DFT results

With MACE-MPA-0 (machine-learned potential), we obtain for tetragonal Cd<sub>2</sub>LiP<sub>2</sub> in I4/mmm, No. 139 an atomic volume of 20.7 Å³ per atom.
With PET-OMat-S (machine-learned potential), we obtain for trigonal Ti<sub>2</sub>TaC<sub>3</sub> in P-3m1, No. 164 an atomic volume of 10.6 Å³ per atom.
Calculations on rhombohedral ZrSiC<sub>2</sub> in R3m, No. 160 (under an applied pressure of 5 GPa) with LDA yield an atomic volume of 12.5 Å³ per atom.
With PET-OMAD-S (machine-learned potential), we obtain for trigonal Ga<sub>2</sub>PSb in P3m1, No. 156 an atomic volume of 24.1 Å³ per atom.
With SevenNet-l3i5 (machine-learned potential), we obtain for Tc in Fm-3m an atomic volume of 14.6 Å³ per atom. As measured, Tc (P63/mmc) has a volume of 14.30 Å³/atom (diffraction).
Calculations on delafossite AlCuO<sub>2</sub> in R-3m, No. 166 (under an applied pressure of 12 GPa) with PET-OMat-S+D3(BJ) (machine-learned potential) yield an atomic volume of 9.3 Å³ per atom. When AlCuO2 (R-3m) at ambient pressure is measured, the volume is 10.04 Å³/atom (diffraction).
With PET-OMat-S (machine-learned potential), we obtain for trigonal GeSi<sub>3</sub> in P3m1, No. 156 (+0.8% (0001) biaxial strain) an atomic volume of 21.4 Å³ per atom.
With LDA, we obtain for monoclinic InNaSe<sub>2</sub> in C2/m, No. 12 an atomic volume of 22.8 Å³ per atom. In the lab, InNaSe2 (R-3m) shows a volume of 23.79 Å³/atom (diffraction).
With revPBE+D3, we obtain for hexagonal CsO in P6<sub>3</sub>/mmc, No. 194 an atomic volume of 26.2 Å³ per atom. As measured, CsO (Immm) has a volume of 26.11 Å³/atom (diffraction).
Calculations on zinc-blende BeSe in F-43m, No. 216 (under an applied pressure of 20 GPa) with PBEsol yield an atomic volume of 14.1 Å³ per atom.
Calculations on orthorhombic B<sub>2</sub>NP in Amm2, No. 38 (-3% [100] uniaxial strain) with PBE+D3 yield an atomic volume of 10.5 Å³ per atom.
Calculations on KSnBi in P63mc with PET-OMAD-S (machine-learned potential) yield an atomic volume of 37.6 Å³ per atom.
Calculations on trigonal GaBaSiH in P3m1, No. 156 with PBEsol+D3 yield an atomic volume of 19.7 Å³ per atom. Measurements on it find a volume of 21.11 Å³/atom (diffraction).
With SevenNet-l3i5+D3(BJ) (machine-learned potential), we obtain for zinc-blende BP in F-43m, No. 216 (+2% [111] uniaxial strain) an atomic volume of 11.5 Å³ per atom. In the lab, unstrained BP (F-43m) shows a volume of 11.68 Å³/atom (diffraction).
With PBEsol, we obtain for rock-salt NaF (-1% [110] uniaxial strain) an atomic volume of 12.4 Å³ per atom. When unstrained NaF (Fm-3m) is measured, the volume is 12.44 Å³/atom (303 K, diffraction).
Calculations on rhombohedral YKSe<sub>2</sub> in R-3m, No. 166 with PET-OMat-S (machine-learned potential) yield an atomic volume of 29.6 Å³ per atom.
Calculations on FeAs2 in Pnnm (at 20 GPa) with rev-vdW-DF2 yield an atomic volume of 13.8 Å³ per atom. In experiments on FeAs2 (Pnnm) at ambient pressure, the volume is 15.24 Å³/atom (diffraction).
With revPBE, we obtain for half-Heusler SnNiHf in F-43m, No. 216 (+2.4% (001) biaxial strain) an atomic volume of 20.2 Å³ per atom. In experiments on unstrained SnNiHf (F-43m), the volume is 18.77 Å³/atom (diffraction).
With PBEsol, we obtain for cubic C in Fd-3m, No. 227 an atomic volume of 5.6 Å³ per atom. Experiment gives it a volume of 5.67 Å³/atom (303 K, diffraction).
With GFN1-xTB (tight binding), we obtain for 2H-SiC (+1.6% (11-20) biaxial strain) an atomic volume of 11.6 Å³ per atom. Experiment gives unstrained SiC (P63mc) a volume of 10.34 Å³/atom (diffraction).
With PET-OMat-S (machine-learned potential), we obtain for B2NAs in P-4m2 (-3% uniaxial strain along [110]) an atomic volume of 9.6 Å³ per atom.
With PET-OMAD-S (machine-learned potential), we obtain for rock-salt LiBr in Fm-3m, No. 225 (under an applied pressure of 5 GPa) an atomic volume of 17.4 Å³ per atom. As measured, LiBr (Fm-3m) at ambient pressure has a volume of 20.81 Å³/atom (diffraction).
With PBEsol, we obtain for Zr3MoAl2N2 in P3m1 an atomic volume of 15.2 Å³ per atom.
Calculations on hexagonal MgB<sub>2</sub> (+1.6% [0001] uniaxial strain) with PBE yield an atomic volume of 9.7 Å³ per atom. In experiments on unstrained MgB2 (P6/mmm), the volume is 9.68 Å³/atom (diffraction).
Calculations on GaAlP2 in P3m1 (+1% biaxial strain in the (0001) plane) with rev-vdW-DF2 yield an atomic volume of 20.9 Å³ per atom.
Calculations on hexagonal Li<sub>3</sub>Sb in P6<sub>3</sub>/mmc, No. 194 with PBEsol yield an atomic volume of 19.2 Å³ per atom. Experiment gives it a volume of 19.88 Å³/atom (diffraction).
With PBEsol, we obtain for orthorhombic BaI<sub>2</sub> in Pnma, No. 62 an atomic volume of 40.5 Å³ per atom. Measurements on BaI2 (Pnma) find a volume of 42.18 Å³/atom (diffraction).
With LDA, we obtain for NaSbF6 in Fm-3m an atomic volume of 17.3 Å³ per atom. As measured, it has a volume of 17.13 Å³/atom (diffraction).
Calculations on alpha-CsCl in Pm-3m with PBE yield an atomic volume of 37.1 Å³ per atom. When it is measured, the volume is 35.04 Å³/atom (diffraction).
Calculations on trigonal TaHf<sub>2</sub>C<sub>2</sub>N in P-3m1, No. 164 with r2SCAN yield an atomic volume of 11.7 Å³ per atom.
With LDA, we obtain for K in Im-3m (at 3 GPa) an atomic volume of 44.3 Å³ per atom. In experiments on K (Im-3m) at ambient pressure, the volume is 75.62 Å³/atom (diffraction).
Calculations on orthorhombic HgCd<sub>2</sub>S<sub>3</sub> in Imm2, No. 44 with PBE yield an atomic volume of 26.3 Å³ per atom.